monoclinic ordered Si1.5Ge0.5C in Pm, No. 6 / PBE / volume 13.5 Å³/atom
antiperovskite Cr3GaN / r2SCAN / frequency of the lowest Γ-point optical mode (negative values denote imaginary frequencies) 94.03 1/cm
LiScFe2O4 in P4/mmm / PBE / a-axis lattice constant 3.759 angstrom / length of lattice vector c 5.793 angstrom / volumetric mass density 4.615 g/cm^3 / mean nearest-neighbor separation 2.004 angstrom / shortest bond length from Fe to its first coordination sphere 1.881 angstrom / longest Fe bond length in the first coordination shell 1.881 angstrom
tetragonal CSi3 in P-4m2, No. 115 / MACE-MPA-0 (machine-learned potential) (remark: doubtful: it relaxed to a cell whose proportions differ from the given one's by over 8%) / compression modulus 110 GPa
tetragonal In6GaP5As2 in I4mm, No. 107, +2.4% (001) biaxial strain / PBEsol / volume 21.2 Å³/atom
monoclinic SiO2 in C2/c, No. 15 / HSE06 / theoretical minimum vertical band gap 7.334 eV [measured: SiO2 (P42/mnm): optical gap = 8.75 eV (single crystal, 290 K, optical absorption threshold)]
TiSiO4 in Pmn21 / MACE-MPA-0 (machine-learned potential) / volume 9.3 Å³/atom
tetragonal KYHf2O6 in I-42m, No. 121 / HSE06@PBE / theoretical band gap 5.99 eV
hexagonal YAg5 in P6/mmm, No. 191 / MACE-MPA-0 (machine-learned potential) / volume 20.9 Å³/atom
tetragonal Pt2BC2 in I4/mmm, No. 139 / SevenNet-l3i5 (machine-learned potential) / Hill shear modulus 33.74 GPa / Hill Young's modulus EH 97.00 GPa / elastic constant C11 242.9 GPa / elastic constant C12 219.1 GPa / elastic constant C13 169.4 GPa / elastic constant C33 1005 GPa
monoclinic PbCd6HgSe8 in Pm, No. 6, +0.5% (001) biaxial strain / HSE06@PBE / theoretical band gap 0.83 eV
ZrHfP2Cl2, sheet / LDA (remark: doubtful) / electron affinity 4.84 eV
trigonal Al3As2Sb in P3m1, No. 156, -0.5% (0001) biaxial strain / SevenNet-0+D3(BJ) (machine-learned potential) (remark: without LO-TO splitting) / highest-frequency Γ mode without LO–TO splitting 344 1/cm
monoclinic ordered Sc0.6In0.2Ga0.2N in Cm, No. 8 / PET-OMat-S (machine-learned potential) (remark: without LO-TO splitting) / highest-frequency Γ mode without LO–TO splitting 590 1/cm
trigonal Ga5AlAs6 in P3m1, No. 156 / PBEsol / volume 22.7 Å³/atom
rhombohedral ordered In0.2Ga0.8As in R3m, No. 160, under 8 GPa / PET-OMat-S (machine-learned potential) / volume 22.4 Å³/atom